{"compound": "hexagonal MnNiAl", "space_group": "P6_3/mmc", "system": "ε = +2% along [1-100], all other strain components zero", "method": "revPBE", "net moment [μB/atom]": 1.10}
{"compound": "orthorhombic HfTaCo6Al4", "space_group": "Pmm2", "method": "DFT-PBE", "net moment [μB/atom]": 0.24}
{"compound": "orthorhombic HfTi2VS8", "space_group": "Pmmm", "system": "(100) biaxial strain, ε = -2%", "method": "DFT-PBE", "net moment [μB/atom]": 0.08}
{"compound": "monoclinic MgMnSe2", "space_group": "Cm", "system": "lattice fixed to that of MgMnS2", "method": "PBE+U", "net moment [μB/atom]": 1.25}
{"compound": "Mg2MnB6", "space_group": "C2/m", "method": "DFT-r2SCAN", "net moment [μB/atom]": 0.37}
{"compound": "trigonal CoAg2Al3", "space_group": "P3m1", "system": "uniaxial [1-100] strain of -1%", "method": "DFT-PBE", "net moment [μB/atom]": 0.09}
{"compound": "CrSe2", "space_group": "P-3m1", "system": "+2% uniaxial strain along [11-20]", "method": "rVV10", "net moment [μB/atom]": 0.75}
{"compound": "orthorhombic VNbO4", "space_group": "Cmmm", "system": "(001) biaxial strain, ε = +0.5%", "method": "DFT-PBEsol", "net moment [μB/atom]": 0.30}
{"compound": "ReNiBi", "space_group": "F-43m", "method": "rSCAN", "net moment [μB/atom]": 1.20}
{"compound": "L12 Ni3Fe", "space_group": "Pm-3m", "method": "DFT-PBEsol", "net moment [μB/atom]": 1.20, "experiment": "saturation moment per atom = 1.22 μB (single crystal, 300 K, atomically ordered, volume magnetization)"}
{"compound": "orthorhombic MnGeS2", "space_group": "Pmmm", "method": "rSCAN", "net moment [μB/atom]": 0.00}
{"compound": "triclinic BaNi2Al2O7", "space_group": "P-1", "method": "PBE+U", "net moment [μB/atom]": 0.00}
{"compound": "SrMn2BiO6", "space_group": "I4mm", "system": "-3.6% uniaxial strain along [100], other dimensions held", "method": "DFT-r2SCAN", "net moment [μB/atom]": 0.70}
{"compound": "GdNi2B2", "space_group": "C2/c", "method": "PBE+U", "net moment [μB/atom]": 1.44}
{"compound": "cubic Mn2InO4", "space_group": "Fd-3m", "method": "DFT-r2SCAN", "net moment [μB/atom]": 1.29}
{"compound": "TiIrO3", "space_group": "R3", "method": "DFT-PBE", "net moment [μB/atom]": 0.00}
{"compound": "BaSrRu2O6", "space_group": "P4/mmm", "method": "DFT-PBEsol", "remark": "doubtful", "net moment [μB/atom]": 0.35}
{"compound": "trigonal RuRh2Co3", "space_group": "P3m1", "method": "DFT (LDA)", "net moment [μB/atom]": 0.80}
{"compound": "cubic Mn3InC", "space_group": "Pm-3m", "system": "ferromagnetic (111) sheets with alternating magnetization", "method": "DFT-PBEsol", "net moment [μB/atom]": 0.00}
{"compound": "WCr3O8", "space_group": "Pm", "method": "DFT-r2SCAN", "net moment [μB/atom]": 0.64}
{"compound": "hexagonal CsRb2Mn2F9", "space_group": "P6_3/mmc", "method": "PBE+U", "net moment [μB/atom]": 0.57}
{"compound": "orthorhombic CrTaO4", "space_group": "Pmn2_1", "method": "AM05", "net moment [μB/atom]": 0.50}
{"compound": "tetragonal Mg2TiMnO6", "space_group": "P4/mmm", "method": "DFT-PBE", "remark": "not the ground state", "net moment [μB/atom]": 0.31}
{"compound": "Ni4TiSiO8", "space_group": "F-43m", "method": "PBE+U", "net moment [μB/atom]": 0.57}
{"compound": "monoclinic MgNiSe2", "space_group": "Cm", "method": "DFT-PBE", "net moment [μB/atom]": 0.12}
{"compound": "orthorhombic FeVO4", "space_group": "Cmcm", "system": "sheared by +0.75% between the [001] and [010] axes", "method": "RPBE", "remark": "not the ground state", "net moment [μB/atom]": 0.83}
{"compound": "1T-FeCl2", "space_group": "P-3m1", "system": "started as C2/m", "method": "DFT-PBE", "net moment [μB/atom]": 1.33, "experiment": "FeCl2 (R-3m): saturation moment per atom = 1.467 μB (single crystal, in a saturating field, 4.2 K, saturation magnetisation above the metamagnetic transition)"}
{"compound": "rutile MnF2", "space_group": "P42/mnm", "method": "SCAN", "remark": "not the ground state", "net moment [μB/atom]": 1.67}
{"compound": "monoclinic PdRuCo8", "space_group": "P2/m", "system": "(010) biaxial strain, ε = -1%", "method": "rev-vdW-DF2", "net moment [μB/atom]": 1.27}
{"compound": "NiZnNBr", "space_group": "R3m", "method": "DFT-r2SCAN", "remark": "not the ground state", "net moment [μB/atom]": 0.50}
{"compound": "monoclinic TiVO4", "space_group": "P2_1/c", "system": "-1.5% (001) biaxial strain, out-of-plane dimension fixed", "method": "DFT-PBEsol", "net moment [μB/atom]": 0.17}
{"compound": "orthorhombic MoIrCoNi", "space_group": "Pmmm", "system": "lattice fixed to that of NbIrCoNi", "method": "TPSS", "net moment [μB/atom]": 0.34}